Computed values

tetragonal barium tungstate, (001) biaxial strain, ε = -2% / GW (G0W0 from HSE06) / calculated band gap: 7.57 eV
monoclinic Sc6Bi3TeSe2 (space group C2/m) / DFT-HSE06 / DOS within ~0.4 eV of EF: 0.423 states/eV per atom
Ga5AlN6 (space group Cmmm), -2% biaxial strain in the (001) plane / DFT-PBEsol / calculated band gap: 0.60 eV
hexagonal Sr-Ag-Al-Ga compound Sr2Ag6AlGa3 (space group P-6m2) / MACE-MPA-0 (machine-learned potential) / B0: 52 GPa
monoclinic AuBO2 (space group Cc) / DFT (LDA) (remark: doubtful: it includes the strain energy of another functional's geometry) / ΔHf: -1.52 eV/atom
Cd2Hg2SeSTe2 (space group Pm) / Stillinger-Weber (force field) / B0: 49 GPa
orthorhombic HfSi2C3 (space group Pmm2) / DFT-r2SCAN (remark: without LO-TO splitting) / highest Γ-point phonon frequency: 831 cm⁻¹
beta-gallium oxide (space group C2/m), under uniaxial strain of +2% in the [010] direction / DFT-PBEsol (remark: without LO-TO splitting) / highest Γ-point phonon frequency: 729 cm⁻¹; vs expt.: Ga2O3 (C2/m): highest zone-centre phonon = 767 cm⁻¹ (at room temperature, by Raman scattering, on a single crystal)
monoclinic palladium platinum germanide Pd3PtGe4 (space group Pm) / r2SCAN+SOC / DOS within ~0.2 eV of EF: 0.255 states/eV per atom
hexagonal Nb-Cu compound Nb4Cu3 (space group P6/mmm) / MS-PBEl / volume: 15.1 Å³ per atom
trigonal ordered CdS0.75Te0.25 (space group P3m1) / PET-OMAD-S (machine-learned potential) / B0: 53 GPa
orthorhombic Nb-Rh-Zn-Hg compound Nb2Rh4ZnHg (space group Cmmm) / DFT-HSE06 / volume: 15.1 Å³ per atom